Computed values

Compound  Symmetry  System  Functional  Remark  Result  experimental value
orthorhombic TiNiGe  Pnma  -  MACE-MPA-0+D3(BJ) (machine-learned potential)  -  formation energy -0.74 eV atom⁻¹  -
InNbSi2  R3m  -  GGA-PBEsol  -  cell volume per atom 18.5 Å^3/atom  -
monoclinic Sn2SSe3  C2/m  two-dimensional crystal, number of layers: 1  rSCAN  -  electron affinity χ 5.29 eV  -
rock-salt AgBr  Fm-3m  -  PET-OMAD-S+D3(BJ) (machine-learned potential)  -  cell volume per atom 21.8 Å^3/atom  volume 24.07 Å³/atom (diffraction)
trigonal Ga5AlP4As2  P3m1  neutral Ga monovacancy (site 2 of 5), 36 atoms/cell  GGA-PBEsol  -  mean outward displacement of first-shell atoms from the defect site -0.187 Å; maximum atomic displacement in the host lattice 0.239 Å  -
(010) orthorhombic Al2GaP2As surface  Imm2  17.6-Å-thick slab  GGA-PBE  doubtful: it includes the strain energy of another functional's geometry  surface formation energy 0.93 J/m2  -
(001) orthorhombic Fe2Ni3 surface  Immm  19.0-Å-thick slab  GGA-PBE  -  theoretical VBM–CBM gap 0.00 eV  -
orthorhombic Ga2AsSb  Pmm2  Sn-on-As substitution (site 1 of 2), 1/6 substitution  GGA-PBEsol  doubtful: it includes the strain energy of another functional's geometry  substitutional energy 1.00 eV  -
BiSb3Se3Te3  Cm  sheet, 1 layer  LAK  -  theoretical VBM–CBM gap 1.01 eV  -
(0001) rhombohedral indium sulphide surface  R-3c  11.7-Å-thick slab  HSE06@PBE  -  electron affinity χ 5.70 eV  -
Sc2Ge2S5  P-3m1  sheet, 2 layers  optB88-vdW  -  electron affinity χ 5.11 eV  -
skutterudite rhodium triantimonide  -  -  LDA  -  theoretical VBM–CBM gap 0.00 eV  -
calcite CaCO3  R-3c  neutral C vacancy, 30-atom cell  r²SCAN  -  mean outward displacement of first-shell atoms from the defect site -0.457 Å; maximum atomic displacement in the host lattice 1.048 Å  -
TaC  Amm2  -  GGA-PBEsol  -  unit-cell parameter a 2.862 Å; unit-cell parameter b 3.025 Å; cell length c 5.239 Å; calculated density 14.13 g/cm^3; mean nearest-neighbour distance 2.258 Å; average nearest-neighbor distance around C (CN = 6) 2.258 Å  TaC (NaCl type, Fm-3m): density 14.5 g/cm³ (X-ray density)
(100) orthorhombic indium(I) chloride surface  Cmcm  6.4-Å-thick slab  HSE06@PBE  -  valence band maximum below the vacuum level 5.71 eV  -
(110) tetragonal HZO surface  I4_1/a  5.4-Å-thick slab  LDA  -  theoretical Eg (direct) 2.814 eV  -
C  -  B substituting for C in a sheet, 12.5% B  PW91  doubtful  total magnetization of the cell 0.166 μ_B; largest local spin magnetic moment μ_spin 0.070 μ_B  -
monoclinic HfZr2S4Se2  Cm  -  PBE+D3(BJ)  -  average nearest-neighbor distance around Hf (CN = 6) 2.565 Å; average nearest-neighbor distance around Zr (CN = 6) 2.609 Å  -
rhombohedral BiSbSe2Te  R3m  -  PBEsol+D3(BJ)  doubtful: the gap is so narrow that the bands may be inverted  me* 0.12 m₀  -
cubic Zn3CdO4  Pm-3m  -  GGA-PBEsol  doubtful: the cell and its end members may not have kept one structure  CdO–ZnO mixing energy (Fm-3m endmembers as reference) 91.05 meV per atom  -
monoclinic yttrium tantalate  P2_1  -  MACE-MPA-0+D3(BJ) (machine-learned potential)  -  frequency of the lowest Γ-point optical mode (negative values denote imaginary frequencies) 99.48 cm⁻¹  -
(11-20) rhombohedral SiC3 surface  R3m  5.6-Å-thick slab  GGA-PBEsol  -  mean nearest-neighbour distance 1.519 Å; slab thickness d between the centres of the outermost atoms 4.768 Å; shortest interatomic contact 1.386 Å  -
trigonal Sn3C2Ge  P3m1  -  PBE+D3(BJ)  -  density of states N(E) averaged over approximately EF ± 0.4 eV 0.232 states/eV per atom  -
TaMoC2  P-6m2  neutral Mo vacancy, 36-atom cell  GGA-PBEsol  -  density of states N(E) averaged over approximately EF ± 0.4 eV 0.455 states/eV per atom  -
HfTiV2Si8  Cm  -  r²SCAN+D3(BJ)  -  formation energy -0.43 eV atom⁻¹  -
CdCl2-type cobalt dichloride  -  two-dimensional crystal, 4 monolayers  LDA (VWN)  -  largest local spin magnetic moment μ_spin 2.468 μ_B  -
(010) orthorhombic CoCuGeSi surface  Pmn2_1  16.9-Å-thick slab  LDA  -  density of states N(E) averaged over approximately EF ± 0.2 eV 0.484 states/eV per atom  -
(110) tetragonal Cd2SSe surface  P4/mmm  5.5-Å-thick slab  GGA-PBEsol  -  theoretical VBM–CBM gap 0.63 eV  -
trigonal NbW2MoS8  P3m1  neutral S monovacancy (site 3 of 8), 36 atoms/cell  LDA  doubtful  density of states N(E) averaged over approximately EF ± 0.4 eV 0.207 states/eV per atom  -
tetragonal Ba3ZrHf2O9  P4/mmm  neutral Hf monovacancy, 30 atoms/cell  r²SCAN  -  total magnetization of the cell 3.905 μ_B; largest local spin magnetic moment μ_spin 0.528 μ_B  -
orthorhombic CoNiSi2  Pmn2_1  -  LDA  -  density of states N(E) averaged over approximately EF ± 0.2 eV 0.322 states/eV per atom  -
L12 Fe3Ni  Pm-3m  -  AM05  -  theoretical VBM–CBM gap 0.00 eV  -